First-principles data

compound  space group  system  theory  remark  result  expt.
ordered InP$_{0.5}$Sb$_{0.5}$  No. 156  tin atom occupying a phosphorus lattice site, 1-in-9 replacement  r2SCAN  -  lattice constant a 4.399 Å; lattice constant c 7.339 Å; mean distance from the doped site to its 4 nearest neighbours 2.764 Å; change in volume per atom 1.480 %  -
Ba$_{2}$TeS$_{4}$  No. 11  phosphorus atom occupying a sulfur lattice site (site 1 of 3), 1-in-16 replacement  PBE0  doubtful  calculated widest gap near the Fermi level 1.516 eV  -
CsRbSrSn$_{2}$S$_{4}$  No. 8  -  PET-OMAD-S (machine-learned potential)  -  bulk modulus 23 GPa  -
Ti$_{2}$TaNbSe$_{8}$  No. 8  -  r2SCAN-L  -  density of states within about 0.4 eV of the Fermi level 0.427 states/eV per atom  -
NdTeCl  No. 129  -  PBEsol  -  largest spin moment on one atom 2.979 μB  -
Cd$_{3}$HgGe$_{2}$Te$_{8}$  No. 5  -  PBEsol  -  hole mass (harmonic mean over directions) 0.185 m_e; energy of mixing from Hg2GeTe4 and Cd2GeTe4 in the I-42m structure 0.467 meV/atom  -
TlHClBr  No. 8  -  LDA  doubtful: it includes the strain energy of another functional's geometry  formation energy -0.76 eV per atom  -
MnCu2Al Heusler alloy  Fm-3m  -  PBEsol  -  lattice constant a 5.843 Å; density 6.959 g/cm³; mean distance to the nearest neighbour 2.530 Å; shortest distance between two atoms 2.530 Å  a = 5.95 Å (L21, 298 K), density 6.55 g/cm³ (bcc, 298 K)
KAg$_{2}$VO$_{4}$(100) slab  No. 121  8.7-Å-thick slab  r2SCAN  -  ionization potential 5.43 eV  -
Nb$_{4}$V$_{2}$C$_{3}$  No. 157  -  MACE-MPA-0 (machine-learned potential)  -  volume 13.1 Å³ per atom  -
TiTa$_{2}$Mo(010) slab  No. 71  4.6-Å-thick slab  r2SCAN+SOC  -  density of states within about 0.2 eV of the Fermi level 1.491 states/eV per atom  -
ilmenite cadmium metastannate  -  hafnium atom occupying a tin lattice site, 1-in-8 replacement  BLYP  -  calculated widest gap near the Fermi level 1.430 eV; calculated gap between filled and empty levels 1.430 eV  undoped CdSnO3 (ilmenite, R-3): band gap 3.07 eV
Pt$_{2}$Ni$_{3}$Sn$_{4}$  No. 156  -  r2SCAN  -  density of states within about 0.4 eV of the Fermi level 0.424 states/eV per atom  -
Ta2Fe3Co  -  (10-10) film, about 12 Å thick (on the ordered crystal's own axes), with Mo for the outermost Fe  HSE03  -  density of states within about 0.2 eV of the Fermi level 0.633 states/eV per atom; spin polarisation near the Fermi level 19.36 %; largest spin moment on one atom 3.080 μB  -
MoAl$_{5}$  No. 167  -  PBEsol  -  lattice constant a 4.914 Å; lattice constant c 26.14 Å  a = 4.951, c = 26.23 Å (diffraction)
CrMn2Si  Fm-3m  -  HSE06  -  density of states within about 0.4 eV of the Fermi level 0.268 states/eV per atom  -